Computed values

PET-OMAD-S (machine-learned potential) gives orthorhombic TiCaN2 [Pmmn, No. 59] a V/N of 13.1 Å3/atom. In experiments on it, the volume is 13.41 Å³/atom (293 K, diffraction). mBEEF gives RuIn2 [Fddd] (at 3 GPa) a V/N of 17.7 Å3/atom. r2SCAN meta-GGA predicts that trigonal ZnCd2Te3 [P3m1, No. 156] ((0001) plane strained biaxially by +0.5%) has a V/N of 33.2 Å3/atom. HSE06 hybrid DFT gives tetragonal Au2NbZr5 [P-4m2, No. 115] a V/N of 20.2 Å3/atom. r2SCAN meta-GGA gives Zn2SSe [R3m] a V/N of 21.1 Å3/atom. vdW-DF-cx gives cubic Sn3Ge [Fm-3m, No. 225] a V/N of 25.2 Å3/atom. PET-MAD-S 1.6 (machine-learned potential) predicts that Y6WO12 [R-3] (-3% biaxial strain in the (11-20) plane) has a V/N of 13.1 Å3/atom. Measurements on unstrained Y6WO12 (R-3) find a volume of 13.45 Å³/atom (diffraction). vdW-DF3-opt2 predicts that tetragonal Sr4AsBiO [I4mm, No. 107] has a V/N of 29.4 Å3/atom.